DFT results

zinc-blende HgSe, at p = 2 GPa by GGA-PBE -> volume 30 Å³/atom [experimental value: HgSe (F-43m) at ambient pressure: volume 28.07 Å³/atom (diffraction)]
tetragonal ordered AlAs0.5Sb0.5 (P-4m2), -1% uniaxial strain parallel to [110] by PET-MAD-S 1.6 (machine-learned potential) -> volume 26 Å³/atom
tetragonal FeCl2 (P42/mnm), under biaxial strain of -2.4% in the (001) plane by PET-OMat-S (machine-learned potential) (remark: not the ground state) -> energy relative to the unstrained cell 3.981 meV/atom, mean in-plane stress, positive in tension -1.269 GPa
cubic Mg2Ge by GW (G₀W₀@PBE) -> calculated band gap 0.5 eV [experimental value: band gap 0.57 eV (0 K, indirect)]
tetragonal SnS2 (I-42d) by revTPSS (remark: doubtful: it relaxed to a cell whose proportions differ from the given one's by over 8%) -> electron effective mass 0.38 m_e
FeCl3, 2D form by GGA-PBE (remark: not the ground state) -> calculated band gap 0.4 eV
rhombohedral Co17La2C3 (R-3m) by GGA-PBE -> magnetic moment 0.9 μB/atom
1T-SnSe2, +0.75% uniaxial strain parallel to [11-20] by revPBE+D3(BJ) -> lowest optical phonon at the zone centre (negative if imaginary) 135.1 cm⁻¹
cubic TaC by r²SCAN -> density of states within about 0.2 eV of the Fermi level 0.304 states/eV per atom, mean Fermi velocity 9.945 10⁵ m/s
tetragonal ordered Ba0.5Sr0.5F2 (P4/nmm), under biaxial strain of +0.5% in the (001) plane by HSE06@PBE -> calculated smallest direct gap 8.961 eV
Hf4N4Cl3Br, sheet by r2SCAN+rVV10 (remark: doubtful) -> ionization potential 6.4 eV
triclinic MnLiAsO5 (P-1) by PBE+U -> formation energy -1.9 eV/atom
rhombohedral In5Sb4Bi (R3m), under biaxial strain of +2.4% in the (0001) plane, other dimensions fixed by PET-OMat-S+D3(BJ) (machine-learned potential) -> energy relative to the unstrained cell 12.12 meV/atom, mean in-plane stress, positive in tension 2.051 GPa
CsCl-type AlFe, under biaxial strain of -2% in the (110) plane by GGA-PBEsol -> volume 11 Å³/atom [experimental value: unstrained AlFe (Pm-3m): volume 12.32 Å³/atom (diffraction)]
L11 PtCu (R-3m) by LDA -> formation energy -0.2 eV/atom
trigonal MoSeTe (P3m1) by rev-vdW-DF2 -> formation energy -0.3 eV/atom